{"formula": "LaHf3", "sg": "Cmmm", "xc": "HSE", "calculated band-gap energy [eV]": 0.0}
{"formula": "ZrRu2Si", "sg": "Fm-3m", "case": "-3% uniaxial strain along [001]", "xc": "r²SCAN", "crystal density [g cm⁻³]": 9.183, "mean nearest-neighbour (NN) spacing [Å]": 2.664, "minimum first-shell distance around Ru [Å]": 2.664, "longest Ru bond length in the first coordination shell [Å]": 2.664, "mean ε_trans [%]": 0.767}
{"formula": "monoclinic As2Se3", "sg": "C2/m", "case": "ε_[010] = -0.5%, uniaxial", "xc": "r2SCAN+D3(BJ)", "longest As bond length in the first coordination shell [Å]": 2.846, "mean ε_trans [%]": 0.200}
{"formula": "tetragonal K2AlH5", "sg": "P4/mmm", "xc": "PET-MAD-S 1.6+D3(BJ) (machine-learned potential)", "ΔE_f [eV/atom]": -0.3}
{"formula": "In4PAs2Sb", "sg": "I-4", "xc": "r2SCAN+rVV10", "atomic volume [A^3/atom]": 29}
{"formula": "tetragonal SrRh2SiAs", "sg": "I4mm", "xc": "r²SCAN", "crystal density [g cm⁻³]": 7.119, "mean nearest-neighbour (NN) spacing [Å]": 2.558, "unit-cell parameter a [Å]": 4.129, "lattice constant c [Å]": 10.85, "avg. NN distance at the Rh site (4 neighbors) [Å]": 2.426}
{"formula": "orthorhombic BaSr2CaO4", "sg": "Cmmm", "case": "under biaxial strain of -0.8% in the (001) plane", "xc": "HSE", "calculated band-gap energy [eV]": 4.2}
{"formula": "tetragonal Au2CuAgIn8", "sg": "I4/mmm", "xc": "r²SCAN", "ΔE_f [eV/atom]": -0.2}
{"formula": "triclinic LiAgIn2SeS3", "sg": "P1", "xc": "HSE", "calculated band-gap energy [eV]": 2.2}
{"formula": "trigonal NaScCdCl6", "sg": "P3", "xc": "MGGAC", "remark": "doubtful", "direction-averaged hole mass m_h (harmonic mean) [m_0]": 2.018}
{"formula": "orthorhombic Li2PbTe3", "sg": "Imm2", "xc": "PET-OMat-S (machine-learned potential)", "wavenumber of the lowest-lying optical phonon at the Brillouin zone centre (negative if imaginary) [cm^-1]": 22.07}
{"formula": "rhombohedral SrAg2PbCl6", "sg": "R-3", "xc": "SCAN+rVV10", "remark": "doubtful", "direction-averaged hole mass m_h (harmonic mean) [m_0]": 2.350}
{"formula": "rhombohedral Mg2Zn3S3Se2", "sg": "R3m", "xc": "r²SCAN", "crystal density [g cm⁻³]": 3.751, "mean nearest-neighbour (NN) spacing [Å]": 2.396, "unit-cell parameter a [Å]": 3.962, "lattice constant c [Å]": 48.74, "avg. NN distance at the Mg site (4 neighbors) [Å]": 2.475}
{"formula": "orthorhombic InBiO4", "sg": "Cmmm", "xc": "SevenNet-l3i5 (machine-learned potential)", "remark": "without LO-TO splitting", "highest phonon wavenumber at q = 0 (without LO–TO splitting) [cm^-1]": 601}
{"formula": "Nb4TaTi3Si4", "sg": "C2/m", "xc": "r²SCAN", "density of states within about 0.4 eV of the Fermi energy [states/eV per atom]": 0.566, "highest Gamma-point phonon wavenumber of the calculated cell [cm^-1]": 423.3}
{"formula": "rhombohedral Pb2MgSnTe4", "sg": "R-3m", "xc": "OFR2", "direction-averaged hole mass m_h (harmonic mean) [m_0]": 0.150}
{"formula": "tetragonal LaPd5Sn2", "sg": "I4/mmm", "xc": "LAK", "remark": "doubtful: it includes the strain energy of another functional's geometry", "ΔE_f [eV/atom]": -0.4}
{"formula": "tetragonal K2ZnGeO4", "sg": "I-4", "xc": "SevenNet-l3i5 (machine-learned potential)", "incompressibility [GPa]": 57}
{"formula": "monoclinic La3SbBiAs", "sg": "C2/c", "case": "at 1 GPa", "xc": "HSE", "atomic volume [A^3/atom]": 33}
{"formula": "Nb5Mo3", "sg": "P4/mmm", "case": "at 3 GPa", "xc": "r²SCAN", "density of states within about 0.2 eV of the Fermi energy [states/eV per atom]": 0.737}
{"formula": "B1 SrSe", "xc": "GGA-PBEsol", "unit-cell parameter a [Å]": 6.195, "crystal density [g cm⁻³]": 4.653, "mean nearest-neighbour (NN) spacing [Å]": 3.098, "average bond length from Sr to its 6 closest atoms [Å]": 3.098, "lab value": "a = 6.237 Å, density 4.54 g/cm³"}
{"formula": "ScGaZnO4", "sg": "R3m", "case": "on the lattice of InGaZnO4", "xc": "DSH", "calculated smallest valence-to-conduction band gap at the same k-point [eV]": 5.378}
{"formula": "orthorhombic CaO2", "sg": "Pna21", "case": "under biaxial strain of -1% in the (001) plane", "xc": "r²SCAN", "unit-cell parameter a [Å]": 6.966, "b lattice parameter [Å]": 3.545, "lattice constant c [Å]": 5.964, "crystal density [g cm⁻³]": 3.251, "mean nearest-neighbour (NN) spacing [Å]": 1.780, "minimum first-shell distance around Ca [Å]": 2.356, "lab value": "CaO2 (Pna21): a = 7.103, b = 3.594, c = 5.926 Å (synchrotron powder X-ray diffraction, on the paper's own axes); unstrained CaO2 (I4/mmm): density 3.23 g/cm³"}
{"formula": "tetragonal Li2O", "sg": "P42/mnm", "case": "under biaxial strain of -2.4% in the (110) plane", "xc": "r2SCAN+D3(BJ)-ATM", "wavenumber of the lowest-lying optical phonon at the Brillouin zone centre (negative if imaginary) [cm^-1]": 116.7, "average high-frequency dielectric constant": 2.811, "long-wavelength refractive index n_∞ averaged over polarisation directions": 1.677, "lab value": "unstrained Li2O (Fm-3m): electronic permittivity 2.68 (infrared reflectivity), refractive index 1.644 (at 589.3 nm, 293 K)"}